Simulation summary

Compound  Symmetry  Case  lab value  Functional  Computed band gap [eV]
GaZnAg3Mg  P21/m  (100)-oriented surface, 22.2 Å thick film  -  r²SCAN  0.00
AlNaPH  Cmc21  -  -  r2SCAN+D3(BJ)  2.73
HfPdSi2  Pmc21  (010) surface, 13.9 Å film  -  HSE  0.00
In3Zn2  P4/mbm  -  -  HISS  0.00
cadmium selenide  P42/mnm  (001)-oriented surface, 8.6 Å thick film  bulk CdSe (phase not stated): band gap 1.83 eV (4.2 K)  HSE  2.38
GaV2C MAX phase  -  (11-20)-oriented surface, 4.4 Å thick film  -  HSE  0.00
Pd2Ca3Sr2  P-1  -  -  HSE  0.00
Ga2In4Sr3  C2/m  (010)-oriented surface, 4.9 Å thick film  -  GGA-PBEsol  0.00
BiSrK  P63/mmc  (10-10)-oriented surface, 5.1 Å thick film  -  HSE  0.00
CsBeF3  P212121  -  -  HSE  8.92
Ga4HgSb4Te  R3m  (11-20)-oriented surface, 8.7 Å thick film  -  LDA  0.60
Co6BSn2  Fm-3m  (111)-oriented surface, 12.9 Å thick film  -  HSE  0.00
InPd3Hf2  P-3m1  -  -  HSE  0.00
InTl4Br5  I4/m  (110)-oriented surface, 7.3 Å thick film  -  HSE  3.05
AuNb2  P4/nmm  (100)-oriented surface, 6.7 Å thick film  -  r2SCAN+rVV10  0.00
FeNb  Pm-3m  -  -  HISS  0.00
ordered In0.5Al0.5N  Pna21  (010)-oriented surface, 10.0 Å thick film  In0.5Al0.5N (alloy, wurtzite, P63mc): optical gap 2.56 eV (film, sputtered on sapphire, degenerate n-type 10^20-10^21 cm-3, Burstein-Moss shifted)  HSE  2.46
Ga2Ti6O  Fm-3m  (111)-oriented surface, 18.5 Å thick film  -  SG4  0.00
RhLa2As2  P63/mmc  (10-10)-oriented surface, 11.0 Å thick film  -  GGA-PBEsol  0.00
V5Nb  P-3m1  (10-10)-oriented surface, 7.4 Å thick film  -  AM05  0.00
RuAl2  Fddd  (001) surface, 11.0 Å film  bulk RuAl2 (Fddd): band gap 0.3 eV (polycrystal, 95% dense, Arrhenius fit of resistivity above 500 K)  HSE  0.00
W2Mo4RuIr  Pmmm  -  -  HSE  0.00
Cu3NiCo2  P3m1  (11-20)-oriented surface, 3.7 Å thick film  -  PBEsol+DMFT  0.00
Ir2Ba  P4332  (001)-oriented surface, 6.7 Å thick film  -  LDA  0.00